hafnon (HfSiO4) (-2% uniaxial strain parallel to [110]) was studied in r2SCAN (remark: without LO-TO splitting), where its highest zone-center phonon equals 1031 cm⁻¹. Measurements on unstrained HfSiO4 (I41/amd) find a highest zone-centre phonon of 1022 cm⁻¹ (powder, Raman spectroscopy).
Within HSE06, Y2TaVO8 [I-4m2] (remark: doubtful: it includes the strain energy of another functional's geometry) is found to have an energy of mixing from YVO4 and YTaO4 in the I41/amd structure of 1.288 meV/atom.
Within rSCAN, PdCuSn2 [Fm-3m] is found to have a volume of 18.6 Å³ per atom.
HfAg2LiNaS4 [P-42m] (+2% biaxial strain parallel to (001)) was studied in PBEsol (remark: without LO-TO splitting), where its highest zone-center phonon equals 436 cm⁻¹.
CuS [P6_3mc] ((0001) biaxial strain, ε_∥ = +2.4%, ε_⊥ = 0) was studied in OFR2, where its density of states within about 0.4 eV of the Fermi level equals 0.855 states/eV per atom.
Within PBEsol, Mo3VS2Se6 [P3m1] is found to have a magnetic moment of 0.07 μB per atom.
In4Ni4Bi3Sb [P-43m] was studied in PET-OMat-S (machine-learned potential), where its volume equals 21.9 Å³ per atom.
ZrNbWAl9 [Fmm2] was studied in PET-OMAD-S (machine-learned potential), where its lowest optical phonon at the zone centre (negative if imaginary) equals 66.62 cm⁻¹.
Within r²SCAN+D3(BJ)-ATM+SOC, Al2Ga2GeAs2Se [C2] (remark: doubtful: it includes the strain energy of another functional's geometry) is found to have an energy of mixing from Ga4GeAs2Se and Al4GeAs2Se in the I-42m structure of 0.532 meV/atom.
Co4AsP3SeS3 [R3] was studied in r2SCAN, where its formation energy equals -0.52 eV per atom.
Within PBEsol, SnCuZr [P-6m2] is found to have an elastic Debye temperature of 356.9 K.
Within r2SCAN, Sn5S2SeTe2 [C2/m] is found to have a mean distance from the Sn site to its 6 nearest neighbours of 3.046 Å.
Within r2SCAN, Ca2CdAsSb [Cmc21] (on the lattice of Ca2MgAsSb) is found to have a mean distance to the nearest neighbour of 2.844 Å and a mean distance from the Cd site to its 4 nearest neighbours of 2.811 Å.
Al2HfSi [I-4m2] was studied in PBEsol, where its formation energy equals -0.42 eV per atom.
Mn2YSi2 [Fmmm] was studied in r²SCAN+rVV10, where its volume equals 15.7 Å³ per atom.
Within OFR2, IrPSe [P213] is found to have a formation energy of -0.70 eV per atom.
Within LDA, In4AgNi [P4/mmm] (at a pressure of 3 GPa) is found to have a density of states within about 0.2 eV of the Fermi level of 0.371 states/eV per atom.
Within HISS, MgCd2Pd3Zn2 [Immm] is found to have a density of states within about 0.4 eV of the Fermi level of 0.217 states/eV per atom and an energy of mixing from Mg3Pd3Zn2 and Cd3Pd3Zn2 in the Immm structure of -4.359 meV/atom.
Within PBEsol, CaK2IBr3 [Cm] (+3% uniaxial strain parallel to [010]) is found to have an energy relative to the unstrained cell of 2.615 meV/atom and a uniaxial stress, positive in tension of 0.817 GPa.
Mn2As [P4/nmm] (+3% uniaxial strain parallel to [100]) was studied in r2SCAN (remark: without LO-TO splitting), where its highest zone-center phonon equals 261 cm⁻¹.
BeLi2GeSe4 [I-4] was studied in PBEsol, where its lowest optical phonon at the zone centre (negative if imaginary) equals 70.41 cm⁻¹, its mean electronic relative permittivity equals 6.253, its long-wavelength refractive index (mean over directions) equals 2.501 and its birefringence (extraordinary less ordinary index) equals 0.110.
VWTiC3 [P3m1] (-0.5% biaxial strain parallel to (10-10)) was studied in rev-vdW-DF2, where its computed band gap equals 0.00 eV.
Ba3Ca3SeS5 [Cm] was studied in PBEsol, where its bulk modulus equals 51 GPa.
In2Ge [C2/m] was studied in LDA (remark: doubtful: it includes the strain energy of another functional's geometry), where its formation energy equals 0.11 eV per atom.